Within PBEsol, a nanosheet of SnSiCS is found to have a calculated energy band gap of 0.8 eV.
TaSbO5 in I4mm, tetragonal was studied in PBEsol, where its density equals 4.895 g/cm3, its mean NN distance equals 1.902 angstrom, its cell parameter a equals 5.297 angstrom, its c equals 9.253 angstrom and its mean bond length between the Sb site and its 5 nearest neighbours equals 1.922 angstrom.
Within mBJ, InAl3O6 in Cm is found to have an effective mass of electrons of 0.42 m₀.
Within MACE-MPA-0 (machine-learned potential), L12 LaPb3 in Pm-3m, cubic (remark: without LO-TO splitting) is found to have a highest phonon wavenumber at q = 0 (without LO–TO splitting) of 103 1/cm.
Within PBEsol, Ni2InSb in Fm-3m, cubic (at 4 GPa) is found to have a cell parameter a of 6.240 angstrom, a density of 9.677 g/cm3 and a mean NN distance of 2.702 angstrom.
MgCdSnGeO6 in R3, rhombohedral (-1.5% biaxial strain in the (0001) plane) was studied in r2SCAN, where its atomic volume equals 11 Å³ per atom.
PZT 50/50 (Pb2ZrTiO6) in P4/mmm, tetragonal was studied in r2SCAN+rVV10, where its atomic volume equals 13 Å³ per atom.
PbSnO2 in P4mm, tetragonal (-2% uniaxial strain along [001]) was studied in PBE+D3(BJ), where its directionally averaged hole effective mass (harmonic mean) equals 2.056 m₀, its energy relative to the unstrained structure equals 1.001 meV atom⁻¹ and its uniaxial stress σ (positive in tension) equals -0.623 GPa.
NbSe2F in Amm2, orthorhombic was studied in PBEsol, where its atomic volume equals 27 Å³ per atom.
LN (LiNbO3) in Pna2_1, orthorhombic was studied in PBEsol (remark: doubtful), where its directionally averaged hole effective mass (harmonic mean) equals 4.553 m₀.
Within PBEsol, LaCu2 in P6/mmm, hexagonal is found to have a min. optical phonon freq. at Γ (imag. as negative) of 120.6 1/cm.
In the lab, unstrained Te (P3121) shows a volume of 33.94 Å³/atom (diffraction). trigonal Te in P3221 (+0.8% uniaxial strain along [1-100]) was studied in r2SCAN+D3(BJ), where its atomic volume equals 34 Å³ per atom.
Within BLYP+D3, CdBe3Se2Te2 in Pm, monoclinic (remark: doubtful: it includes the strain energy of another functional's geometry) is found to have an E_f of -0.5 eV atom⁻¹.
Within PBE+D3, Al6As2PSb3 in P31m, trigonal (remark: doubtful: it includes the strain energy of another functional's geometry) is found to have an E_f of -0.3 eV atom⁻¹.
Hf2CoNiSi2 in R3m, rhombohedral (+0.5% uniaxial strain along [0001]) was studied in LDA, where its electronic density of states near the Fermi level (within about 0.2 eV) equals 1.382 states/eV per atom and its largest local spin magnetic moment μ_spin equals 0.000 μ_B.
Within GFN1-xTB (tight binding), Ga4AlAs5 in Cm, monoclinic is found to have an atomic volume of 24 Å³ per atom.
NbSiC2 in P63mc was studied in SevenNet-l3i5 (machine-learned potential), where its compression modulus equals 179 GPa.
Within PBEsol, a nanosheet of HfTiSe4 (on the lattice of HfZrSe4) is found to have a min. optical phonon freq. at Γ (imag. as negative) of -131.1 1/cm.
Ca2BiTaO6 in P4/mmm, tetragonal (on the lattice of Sr2BiTaO6) was studied in PBEsol, where its electronic density of states near the Fermi level (within about 0.2 eV) equals 0.103 states/eV per atom.
Sc2TaVO8 in I-4 (+3% biaxial strain in the (001) plane, other dimensions held) was studied in PBE0+D3(BJ)-ATM, where its calculated energy band gap equals 4.8 eV.
Within PBEsol, Ti2TaNbN4 in P2/m, monoclinic is found to have an electronic density of states near the Fermi level (within about 0.2 eV) of 0.441 states/eV per atom.
When unstrained SrF2 (Fm-3m) is measured, the static permittivity is 6.5 (300 K, at 500 Hz-100 GHz). cubic strontium fluoride (-2.25% biaxial strain in the (001) plane) was studied in PBEsol, where its εs equals 7.
Sn2HfGeN4 in Cm, monoclinic (+1.5% uniaxial strain along [100]) was studied in HSE06@PBE, where its calculated energy band gap equals 1.9 eV.
In experiments on GaN (P63mc), the volume is 11.52 Å³/atom (diffraction). Within PW91, cubic gallium(III) nitride is found to have an atomic volume of 12 Å³ per atom.
A nanosheet of Al2SeS (on the lattice of Ga2SeS) was studied in HSE06, where its ionization potential equals 6.6 eV.
aluminium arsenate (AlAsO4) in P3_221, trigonal (on the lattice of AlPO4) was studied in PBEsol, where its mean NN distance equals 1.704 angstrom.
Measurements on Co2MnSi (Fm-3m) find a saturation moment per atom of 1.27 μB (ground state). Within LDA, Heusler Co2MnSi is found to have a magnetic moment of 1.2 μ_B/atom.
Ge5STe4 in Cm (+2.4% biaxial strain in the (001) plane) was studied in PBEsol, where its energy relative to the unstrained structure equals 5.945 meV atom⁻¹ and its average in-plane stress (tensile positive) equals 1.640 GPa.
Within PBEsol, SbNbO4 in Cmmm, orthorhombic is found to have an effective mass of electrons of 0.23 m₀.
Within PBE, La4PdNiO8 in C2/m, monoclinic (remark: not the ground state) is found to have an electronic density of states near the Fermi level (within about 0.4 eV) of 0.178 states/eV per atom, a spin polarisation near the Fermi level of -15.84 % and a largest local spin magnetic moment μ_spin of 0.964 μ_B.
Within MACE-MPA-0 (machine-learned potential), CsRbCl2 in P-3m1, trigonal is found to have a C44 of 7.13 GPa.
Ca2Mg4PBi3 in Cm, monoclinic was studied in PET-MAD-S 1.6+D3(BJ) (machine-learned potential), where its compression modulus equals 40 GPa.